Co$_{17}$Al$_{15}$ (Fm-3m) / r2SCAN / atomic volume 11 Å³/atom
BaSr$_{3}$In$_{5}$Ga$_{3}$Ge$_{15}$ (R3) / r2SCAN+rVV10 / atomic volume 25 Å³/atom
CaNi2CuZn2 (Cmmm) / r2SCAN / atomic volume 15 Å³/atom
Ti$_{3}$Po$_{2}$O$_{10}$ (Pbcn) / HSE06 / atomic volume 12 Å³/atom
beta-Sr2SiO4 (P21/c) / r2SCAN / atomic volume 14 Å³/atom
VRe$_{2}$B (Cmcm) / r2SCAN / atomic volume 12 Å³/atom
MgAl$_{2}$O$_{4}$ spinel (Fd-3m) / HSE06 / atomic volume 9 Å³/atom; vs experimental value: volume = 9.42 Å³/atom (diffraction)
NaZnSnSb (P61) / r2SCAN / atomic volume 27 Å³/atom
WRe2N (P-6m2) / r2SCAN / atomic volume 12 Å³/atom
ZrTi$_{2}$O$_{3}$ (P-62m) / r2SCAN+U / atomic volume 11 Å³/atom
Ta$_{2}$C (Pnnm) / r2SCAN / atomic volume 14 Å³/atom; vs experimental value: Ta2C (P-3m1): volume = 13.77 Å³/atom (293 K, diffraction)
CoNi$_{2}$Pt$_{2}$ (C2/m) / r2SCAN+rVV10 / atomic volume 13 Å³/atom
Ga$_{2}$As$_{2}$H$_{2}$ICl (P3m1) / HSEsol / atomic volume 23 Å³/atom
Fe7Ga4Al20 (Pm-3) / PBEsol / atomic volume 14 Å³/atom
Gd3PS3 (Pm-3m) / r2SCAN / atomic volume 25 Å³/atom
SiSF$_{8}$ (R3m) / HSE06+D3 / atomic volume 15 Å³/atom